Within HSE06, orthorhombic LaV₂O₉I (Pbcm) is found to have a computed E_g of 3.95 eV.

Within HSE06, hexagonal Ir₂ZrBa₃O₉ (P6₃/mmc) is found to have a computed E_g of 1.06 eV.

Within HSE06, triclinic HBr₃ (P1̄) is found to have a computed E_g of 2.68 eV.

Within HSE06, YCdInS4 (Imma) is found to have a computed E_g of 2.14 eV.

Within GW (G0W0@r²SCAN), Sr3Ti2O5F4 (I4/mmm) is found to have a computed E_g of 3.52 eV. Experimentally, Sr3Ti2O5F4 (I4/mmm) has a band gap of 3.51 eV (powder, 295 K, diffuse reflectance).

Within HSE06, Cs2LiGaAs2 (Ibam) is found to have a computed E_g of 1.79 eV.

Within HSE06, monoclinic Ti₂La₆O₅S₈ (P2₁/m) is found to have a computed E_g of 2.46 eV.

orthorhombic Zn₂ZrGe₂ (Cmcm) was studied in HSE06, where its computed E_g equals 0.00 eV.